DFT results

HfTe<sub>2</sub> (hafnium(IV) telluride), isolated sheet
functional: PBEsol
DOS within ~0.2 eV of E<sub>F</sub>: 0.292 states/eV per atom
average two-dimensional elastic modulus E<sub>2D</sub>: 47.75 N/m

ordered Hf<sub>0.5</sub>Ti<sub>0.5</sub>S<sub>2</sub> in P-4m2, tetragonal, under 16 GPa pressure
functional: PBE
cell parameter a: 4.147 Å
c: 5.969 Å
crystal density: 5.736 g/cc
nearest-neighbor distance averaged over all atoms: 2.418 Å
shortest bond length from Hf to its first coordination sphere: 2.452 Å
maximum distance from Hf to its first-shell neighbors: 2.452 Å

HgBr<sub>2</sub> (mercury dibromide) in P4<sub>2</sub>/nmc, tetragonal, (001)-plane biaxial strain: -3%, cell clamped out of plane
functional: HSE06@PBE
calculated minimum direct band gap: 2.324 eV
lab value: unstrained HgBr2 (Cmc21): band gap = 3.6 eV (diffuse reflectance)

La<sub>2</sub>Ti<sub>3</sub>AuSi<sub>4</sub> in P-4m2, tetragonal
functional: SevenNet-0 (machine-learned potential)
compression modulus: 108 GPa

ordered WSe<sub>0.5</sub>Te<sub>1.5</sub> in P3m1, trigonal, (0001) biaxial strain, ε = -0.8%
functional: HSE06@PBE
calculated energy gap: 1.14 eV

Co<sub>3</sub>Ni<sub>5</sub>Si<sub>3</sub>Ge in Pm, monoclinic
functional: PBEsol
DOS within ~0.4 eV of E<sub>F</sub>: 0.628 states/eV per atom

α-trisilicon tetranitride, (0001) biaxial strain, ε = +1%
functional: RPBE
electron effective mass: 0.71 mₑ
lab value: Si3N4 (amorphous): electron mass = 0.5 m_e (film, approximate value)

cubic perovskite strontium hafnium oxide, under 5 GPa pressure
functional: PBE
cell parameter a: 4.116 Å
crystal density: 7.478 g/cc
nearest-neighbor distance averaged over all atoms: 2.229 Å
average distance from the Hf site to its 6 nearest neighbors: 2.058 Å
lab value: SrHfO3 (E2_1 (perovskite type), Pm-3m) at ambient pressure: a = 4.08 Å (listed as cubic, diffraction); SrHfO3 (perovskite) at ambient pressure: density = 7.74 g/cm³ (from unit-cell volume)

ZrVN<sub>2</sub> in R-3m, rhombohedral, in the unit cell of ZrTiN<sub>2</sub>
functional: LDA
DOS within ~0.2 eV of E<sub>F</sub>: 0.549 states/eV per atom
average v<sub>F</sub>: 4.246 10⁵ m/s

GeSn3S5Se3 in Pm, -0.8% biaxial strain in the (001) plane
functional: PBE0@PBE
calculated energy gap: 1.73 eV

CsCuO in Cmcm, orthorhombic
functional: RPBE+D3
cell volume per atom: 28.5 A^3/atom
lab value: volume = 25.60 Å³/atom (diffraction)

ferroelectric lithium metaniobate in R3c, rhombohedral, under uniaxial strain of +2.4% in the [11-20] direction
functional: SevenNet-0 (machine-learned potential)
remark: without LO-TO splitting
highest-frequency Γ mode without LO–TO splitting: 837 cm-1
lab value: unstrained LiNbO3 (R-3): highest zone-centre phonon = 738 cm⁻¹ (powder, Raman scattering)

WTiO<sub>4</sub> in Pnc2, orthorhombic, under uniaxial strain of -2.4% in the [100] direction
functional: PBEsol
cell volume per atom: 10.6 A^3/atom

LiNiO<sub>6</sub>Br in P312, trigonal
functional: PBE
remark: doubtful
directionally averaged hole effective mass (harmonic mean): 5.588 mₑ

BeSbSe<sub>3</sub> in R-3, rhombohedral
functional: PBE+D3(BJ)
ΔH<sub>f</sub>: -0.07 eV per atom

TiRh3 in Pm-3m
functional: MACE-MPA-0 (machine-learned potential)
compression modulus: 223 GPa

ordered ZnS<sub>0.5</sub>Se<sub>0.5</sub> in P3m1, trigonal, under 2 GPa pressure
functional: GW (G0W0@PBE)
calculated minimum direct band gap: 2.589 eV

Tl<sub>4</sub>V<sub>2</sub>O<sub>7</sub> (thallium pyrovanadate) in P-3m1, trigonal, under uniaxial strain of -1% in the [1-100] direction
functional: PET-MAD-S 1.6 (machine-learned potential)
cell volume per atom: 18.3 A^3/atom
lab value: unstrained Tl4V2O7 (P-3m1): volume = 18.17 Å³/atom (293 K, diffraction)

Sb<sub>2</sub>SeTe<sub>2</sub> in R3m, rhombohedral
functional: PBE+D3(BJ)
cell parameter a: 4.193 Å
c: 29.09 Å
crystal density: 6.496 g/cc
nearest-neighbor distance averaged over all atoms: 2.953 Å
shortest bond length from Te to its first coordination sphere: 2.984 Å
maximum distance from Te to its first-shell neighbors: 3.173 Å

TiSi<sub>2</sub>O<sub>6</sub> in C222, orthorhombic, (100) biaxial strain, ε = -2.25%
functional: optB88-vdW
remark: doubtful
electron effective mass: 3.00 mₑ

KAlGeO4 in P31c
functional: MACE-MPA-0 (machine-learned potential)
lowest Γ-point phonon frequency excluding acoustic modes (imaginary reported as negative): -56.41 cm-1

ZrSeTe in P-6m2
functional: LDA
remark: doubtful: it includes the strain energy of another functional's geometry
ΔH<sub>f</sub>: -1.00 eV per atom

BaAlBO3F2 in P-62c, -0.75% uniaxial strain along [0001]
functional: PET-OMAD-S+D3(BJ) (machine-learned potential)
ΔE vs. the undeformed cell: 0.188 meV per atom
axial stress under uniaxial loading (tensile positive): -0.689 GPa

ordered Zr<sub>0.5</sub>Ti<sub>0.5</sub>SnTe<sub>4</sub> in P2/m, monoclinic
functional: PBE+D3(BJ)
ΔH<sub>f</sub>: -0.41 eV per atom

YSc2In3N6 in Cm
functional: PET-OMat-S+D3(BJ) (machine-learned potential)
cell volume per atom: 12.5 A^3/atom

B2 AuY
functional: PBEsol
cell volume per atom: 22.3 A^3/atom
lab value: volume = 22.54 Å³/atom (diffraction)

YNb in R-3m
functional: LAK
cell volume per atom: 25.1 A^3/atom

CuMnO<sub>2</sub> in P-1, triclinic, under uniaxial strain of -1.5% in the [001] direction
functional: PBE
remark: doubtful
directionally averaged hole effective mass (harmonic mean): 3.036 mₑ

NbMoN<sub>2</sub> in P-6m2, hexagonal
functional: PBE
DOS within ~0.2 eV of E<sub>F</sub>: 0.464 states/eV per atom
average v<sub>F</sub>: 4.727 10⁵ m/s

TiGeO<sub>4</sub> in Cmmm, orthorhombic
functional: PW91
calculated minimum direct band gap: 1.198 eV

Ga<sub>2</sub>Al<sub>2</sub>N<sub>3</sub>As in Pm, monoclinic, under uniaxial strain of +2% in the [100] direction
functional: PBE
DOS within ~0.2 eV of E<sub>F</sub>: 0.068 states/eV per atom

Ni4AlSi in P-6m2
functional: SevenNet-0 (machine-learned potential)
cell volume per atom: 11.2 A^3/atom